Simulation summary

Mg₂AuAg in Fm3̄m was studied in revPBE, where its density of states within about 0.2 eV of the Fermi level equals 0.277 states/eV per atom and its mean Fermi velocity equals 12.77 10⁵ m/s. Within PET-OMat-S (machine-learned potential), Ba2ZrTiS6 in P-3m1 is found to have a volume of 25 Å³/atom. Within PBEsol, Sc₂Al₂C₂Sn in R3m is found to have a density of states within about 0.2 eV of the Fermi level of 0.434 states/eV per atom. Within PBE, SrTiO₃ in P4mm (at 20 GPa) is found to have a mean electronic relative permittivity of 6.051, a long-wavelength refractive index (mean over directions) of 2.460 and a birefringence (extraordinary less ordinary index) of 0.000. As measured, SrTiO3 (Pm-3m) at ambient pressure has an electronic permittivity of 6.2 (square of refractive index). As measured, SrTiO3 (cubic, Pm-3m) at ambient pressure has a refractive index of 2.38 (at 656.3 nm). As measured, SrTiO3 (phase not stated) at ambient pressure has a size of the birefringence of 0.0024 (single crystal, fully 18O-substituted, approximate low-temperature maximum, under 1.40 kV/cm along [110], rotating analyzer). Within revPBE+D3(BJ), Sb8Te9 in R-3m is found to have a volume of 31 Å³/atom. As measured, it has a volume of 31.85 Å³/atom (293 K, diffraction). YZnGaO₄ in R3m (+1.6% (101̄0) biaxial strain) was studied in PBEsol (remark: doubtful), where its hole mass (harmonic mean over directions) equals 1.629 m_e. Within AM05, Ca₂ScNbO₆ in P4/mmm (remark: doubtful: it includes the strain energy of another functional's geometry) is found to have a formation energy of -3.1 eV/atom. Within MACE-MPA-0 (machine-learned potential), hcp Mg in P6₃/mmc is found to have a volume of 23 Å³/atom. In experiments on Mg (P63/mmc), the volume is 23.24 Å³/atom (diffraction). Ba₃Zr₂TiO₉ in P3̄m1 was studied in PBE, where its volume equals 14 Å³/atom. Within r²SCAN, FeB-type YPt (-2.4% uniaxial deformation along [001]) is found to have a density of states within about 0.2 eV of the Fermi level of 0.550 states/eV per atom, an energy relative to the unstrained cell of 4.038 meV/atom and a uniaxial stress, positive in tension of -2.343 GPa. Within PBE, CdZn₂S₃ in P3m1 (+1.2% (0001) biaxial strain) is found to have a strain normal to the (0001) plane of -0.773 %. Within PET-OMat-S (machine-learned potential), zinc-blende CdS in F4̄3m (+0.75% uniaxial deformation along [111]) is found to have a volume of 26 Å³/atom. When unstrained CdS (F-43m) is measured, the volume is 24.81 Å³/atom (diffraction).